DFT results

compound & symmetry & case & method & remark & calculated band gap E_g [eV] & experiment \\
\hline
rhombohedral CdZnTe2 & R3m & at a pressure of 0.5 GPa & PBE0@PBE & - & 2.1 & - \\
ZnLa4HgSe8 & I-4 & -1% biaxial strain in the (001) plane & PBE & - & 1.4 & - \\
tetragonal Li2TiWO6 & P4/m & - & r2SCAN+rVV10 & - & 1.9 & - \\
HgZn3S4 & P-4m2 & +2.4% biaxial strain in the (001) plane & PBE & - & 1.2 & - \\
NbW3S8 & - & sheet, -1.2% uniaxial strain along a shortest lattice vector & PBEsol & - & 0.0 & - \\
tetragonal Al2NP & P-4m2 & - & LDA & - & 0.0 & - \\
orthorhombic HfZr2TiSi4 & Pmm2 & - & LDA & - & 0.0 & - \\
tetragonal Pb2HfZrO6 & P4/mmm & - & HSE06@PBE & - & 3.5 & - \\
Fe2AsI & - & 2D sheet, +1% in-plane uniaxial strain perpendicular to the shortest lattice vector & PBE & - & 0.0 & - \\
monoclinic Ta3NbO10 & Pm & +4.5% [100]/[010] shear strain & HSE06@PBE & - & 4.0 & - \\
NiAl7 & Cmmm & -2% uniaxial strain along [100] & PBE+rVV10L & - & 0.0 & - \\
W3Se5S & - & sheet, +0.5% biaxial strain in its plane & PBE & - & 1.5 & - \\
monoclinic In2SbAsSeTe5 & Pm & biaxially strained by +1% in the (001) plane & PBE+D3(BJ) & - & 0.0 & - \\
In2Ga2PAs2Sb & Pmm2 & +1.6% uniaxial strain along [001] & PBEsol+D3(BJ) & - & 0.0 & - \\
TiHfCN & R3m & +1.2% uniaxial strain along [1-100] & PBE & - & 0.0 & - \\
triclinic Li3Te4TaO12 & P1 & ε_biax = -2.25% in the (001) plane, all other strains zero & HSE06@PBE & - & 4.2 & - \\
monoclinic KLaCrO3 & C2 & biaxially strained by +0.8% in the (001) plane & HSE06 & - & 2.3 & - \\
CsSc3Au2Te6 & C2/m & -1.5% uniaxial strain along [010] & LDA & - & 0.0 & - \\
PbCdF4 & P4/mmm & +3% uniaxial strain along [110] & PBE & - & 2.8 & - \\
tetragonal TaVO5 & I4mm & - & PBE & - & 0.2 & - \\
trigonal HfTi4S3Se7 & P3m1 & ε_biax = +2.4% in the (0001) plane, all other strains zero & PBEsol & - & 0.0 & - \\
gallium monotelluride & - & 2D sheet & r2SCAN+D3(BJ) & - & 1.9 & - \\
trigonal Cs3BiSbBr9 & P3m1 & +3.38% [11-20]/[1-100] shear strain & HSE06@PBE & - & 2.7 & - \\
Zn2NBr & P3m1 & - & HSE06 & - & 1.2 & Zn2NBr (Pna21): band gap 3.28 eV \\
tetragonal silicon(IV) oxide & I4/mmm & at a pressure of 6 GPa & HSE06@PBE & - & 7.2 & SiO2 (hexagonal, P3121) at ambient pressure: band gap 8.9 eV (direct) \\
CdZnS2 & P3m1 & -1% uniaxial strain along [0001] & AM05 & - & 1.6 & - \\
TiSi2O6 & C222 & at 4 GPa & rev-vdW-DF2 & - & 4.3 & - \\
rhombohedral GePb2C2 & R3m & - & r2SCAN+SOC & - & 0.0 & - \\
tetragonal scandium orthoniobate & P-4m2 & with the lattice vectors of YNbO4 & mBJ & - & 2.7 & unstrained ScNbO4 (monoclinic wolframite-type, P2/c): band gap 4.8 eV (powder, UV-vis diffuse reflectance) \\
orthorhombic Sr2BiTaO6 & Amm2 & at a pressure of 3 GPa & PBEsol & doubtful & 1.1 & - \\
fluorite-type barium dichloride & - & -0.75% uniaxial strain parallel to [001] & HSE06@PBE & - & 6.7 & - \\
LiTaO3 & R-3c & - & PW91 & - & 3.1 & LiTaO3 (R3c): band gap 4.6 eV \\